PBEsol predicts that Ca3NSb [Pm-3m] (+2.4% uniaxial strain along [001]) has a theoretical band gap of 0.27 eV.
GW (G0W0 from PBEsol) gives 2H-SnS2 [P-3m1] a theoretical band gap of 1.92 eV. Experimentally, it has a band gap of 2.2 eV (n-type).
PBE predicts that elemental silver (Ag) ([001], [110] shear strain component = +1.5%) has a theoretical band gap of 0.00 eV. When unstrained Ag (Fm-3m) is measured, the band gap is 0 eV (a metal, no gap).
PBE predicts that AlTi₂B [P6₃/mmc, hexagonal] has a theoretical band gap of 0.00 eV.
HSE06@PBE predicts that hexagonal diamond elemental silicon ((0001) plane strained biaxially by +3%, remaining dimensions unchanged) has a theoretical band gap of 0.97 eV. When unstrained Si (4-layer polytype, P63/mmc) is measured, the band gap is 1.2 eV (optical transmission).
PBE predicts that GaAlBa [P6̄m2, hexagonal] has a theoretical band gap of 0.00 eV.
GLLB-SC predicts that MgGeAs2 [I-42d] has a theoretical band gap of 1.59 eV.
HSE06 gives aluminium antimonide (AlSb) (+3% [110] uniaxial strain, lateral dimensions fixed) a theoretical band gap of 1.62 eV. In experiments on unstrained AlSb (F-43m), the band gap is 1.63 eV (300 K).
HSE06@PBE gives rock-salt sodium fluoride [Fm3̄m, cubic] (at 1.5 GPa) a theoretical band gap of 8.68 eV. As measured, NaF (NaCl structure, Fm-3m) at ambient pressure has a band gap of 11.6 eV.
HSE06@PBE gives NaInSe2 [R-3m] (-1.2% biaxial strain in the (0001) plane) a theoretical band gap of 1.76 eV.
PBE+D3 predicts that SrGaSnH [P3m1] (+4.5% uniaxial strain along [0001], other dimensions held) has a theoretical band gap of 0.40 eV.
HSE06 gives aluminium arsenide (AlAs) ((001) plane strained biaxially by -2.25%, remaining dimensions unchanged) a theoretical band gap of 2.06 eV. Experimentally, unstrained AlAs (F-43m) has a band gap of 2.16 eV.
GW (G0W0 from PBE) gives CaAl2Si2-type Mg₂BaAs₂ a theoretical band gap of 1.68 eV.
WC predicts that ZnGa2 [Fm-3m] has a theoretical band gap of 0.00 eV.
HSE06@PBE gives zinc-blende ZnS [F4̄3m, cubic] (biaxially strained by +2.4% in the (001) plane) a theoretical band gap of 3.21 eV. In experiments on unstrained ZnS (β, F-43m), the band gap is 3.6 eV (0 K).
HSE06 predicts that Ga₃InSb₄ [P4̄m2, tetragonal] has a theoretical band gap of 0.48 eV. When Ga0.75In0.25Sb (alloy, F-43m) is measured, the band gap is 0.5 eV (polycrystal, 300 K, electrical and optical).
GW (G0W0 from PBE) gives cubic cadmium(II) fluoride a theoretical band gap of 5.42 eV. Experimentally, CdF2 (Fm-3m) has a band gap of 8.0 eV (cubic fluorite).
PBE+D3(BJ) gives Al2AsSb [P-4m2] (-0.75% biaxial strain in the (001) plane) a theoretical band gap of 0.71 eV.
revPBE predicts that LiF [Fm-3m] (-0.5% biaxial strain in the (111) plane) has a theoretical band gap of 9.47 eV. Experimentally, unstrained LiF (NaCl structure, Fm-3m) has a band gap of 13.6 eV.
PBEsol predicts that In2BPSb2 [I-4m2] has a theoretical band gap of 0.00 eV.
GW (G0W0 from PBE) predicts that cubic perovskite barium lithium fluoride (at 4 GPa) has a theoretical band gap of 9.95 eV. As measured, LiBaF3 (Pm-3m) at ambient pressure has a band gap of 9.8 eV.
PBEsol predicts that GaInAs2 [P-4m2] has a theoretical band gap of 0.00 eV. When Ga0.5In0.5As (alloy, F-43m) is measured, the band gap is 0.72 eV (polycrystal, 300 K, direct, n = 5e16 to 2.5e18 cm-3, photoconductivity).
r2SCAN gives Mg2SiO4 [Fd-3m] (-0.8% biaxial strain in the (001) plane) a theoretical band gap of 5.97 eV. As measured, unstrained Mg2SiO4 (forsterite, Pnma) has a band gap of 8.8 eV.
HSE06 gives tetragonal lead titanium oxide (biaxially strained by -1.6% in the (001) plane) a theoretical band gap of 2.99 eV.